First-principles data

formula & system & method & cell volume per atom [Å^3/atom] & lab value \\
\hline
cubic GeTe & - & PET-MAD-S 1.6 (machine-learned potential) & 26.7 & volume 27.27 Å³/atom (diffraction) \\
YBCO (YBa2Cu3O7) & +3% uniaxial strain along [100] & MACE-MPA-0 (machine-learned potential) & 13.9 & unstrained YBa2Cu3O7 (Pmmm): volume 13.28 Å³/atom (diffraction) \\